HSE06 gives CuCd2GaSe4 (space group I-4) an atomic volume of 25 Å3/atom.
HSEsol gives YPd2Al (space group R-3m) a calculated band gap of 0.0 eV.
SevenNet-0+D3(BJ) (machine-learned potential) predicts that In3GaSe3S (space group Cm) has a G_H of 12.46 GPa, an isotropic Young's modulus in the Voigt–Reuss–Hill (VRH) scheme of 32.88 GPa and a Poisson's ratio (Voigt–Reuss–Hill average) of 0.319.
HSE06 gives CsNaS (space group R-3m) an E_f of -1.0 eV/atom.
HSEsol predicts that TiZn2Si (space group P4/mmm) (+2% biaxial strain in the (001) plane) has a density of states within about 0.2 eV of the Fermi energy of 0.204 states/eV per atom, an avg. Fermi velocity v_F of 8.675 10⁵ m/s, a strain energy of 10.42 meV atom⁻¹ and an avg. in-plane stress (+ = tension) of 5.698 GPa.
r²SCAN predicts that GaScGe2O7 (space group C2) has an atomic volume of 12 Å3/atom.
HSE06 gives GeSi2 (space group Imma) (+1% uniaxial strain along [010], other dimensions held) a calculated E_g (direct) of 1.507 eV.
HSE03 gives Ir2MnAl (space group P4/mmm) a lowest Γ-point phonon frequency excluding acoustic modes (imaginary reported as negative) of 117.5 cm-1.
Experimentally, unstrained PbSe (Fm-3m) has a band gap of 0.26 eV (295 K, optical absorption edge). M11 predicts that rock-salt PbSe (space group Fm-3m) (+1.5% shear strain between [110] and [001]) has a calculated band gap of 4.7 eV.
r²SCAN gives Rh3Zn2Sb (space group P-3m1) (remark: without LO-TO splitting) a top zone-centre optical mode of 203 cm-1.
When CuAlSe2 (I-42d) is measured, the volume is 21.54 Å³/atom (diffraction). GGA-PBEsol predicts that CuAlSe2 (space group P63/mmc) has an atomic volume of 22 Å3/atom.
WC predicts that BaSrAg4Ge2Si2 (space group Amm2) (+4.5% biaxial strain in the (001) plane) has a calculated band gap of 0.0 eV.
GGA-PBEsol gives AlCd (space group P-3m1) (2 + 2 superlattice) an atomic volume of 19 Å3/atom.
HSE06 gives AgCd2AlTe4 (space group I-42m) (+3% biaxial strain in the (001) plane, other dimensions held) a calculated E_g (direct) of 1.537 eV, a strain energy of 15.53 meV atom⁻¹ and an avg. in-plane stress (+ = tension) of 2.343 GPa.
HSE06 predicts that Nb2Ni3Co (space group R-3m) (at 10 GPa) has a calculated band gap of 0.0 eV.
GGA-PBEsol predicts that Ti2Rh3Au (space group P2/m) (remark: doubtful: the cell and its end members may not have kept one structure) has a ΔH_mix relative to TiRh2 (Cmmm) and TiAu2 (Cmmm) of -26.23 meV atom⁻¹.